DFT results

compound, symmetry, theory, remark, volume [Å³ per atom], expt.
Al3PdTa2, P63/mmc, EAM (force field), doubtful: it relaxed to a cell whose proportions differ from the given one's by over 8%, 17, -
Pt2CoRu5Al8, I4/mmm, DFT-r2SCAN, -, 13, -
HfS, I41md, DFT-r2SCAN, -, 17, -
TaNO, I41md, DFT-PBEsol, -, 13, TaNO (P21/c): volume = 10.76 Å³/atom (diffraction)
chalcopyrite ZnSiP2, I-42d, DFT-r2SCAN, -, 19, -
Cd2Zn2Te3S, Cm, DFT-PBEsol, -, 29, -
Cd6K3Rb3AsP5, P31m, DFT-HSE06, -, 30, -
Ga3NiRu2, P4/mmm, DFT-PBEsol, -, 13, -
Y3GaCu4O8, C2/m, DFT-PBEsol, -, 14, -
MgZrAuIn, F-43m, SOGGA, -, 20, -
PdIr2Fe, R3m, DFT-r2SCAN, doubtful, 14, -
In4Sb4SeS3, Cm, rev-vdW-DF2, -, 31, -
RhWTi2, P4/mmm, DFT-r2SCAN, -, 15, -
MnFePt6Ni, Fmm2, MACE-MPA-0 (machine-learned potential), -, 15, -
Ag2Li3O4, C2/m, DFT-PBEsol, -, 11, -
Ni2CoMoSi5, I-4m2, DFT-r2SCAN, -, 13, -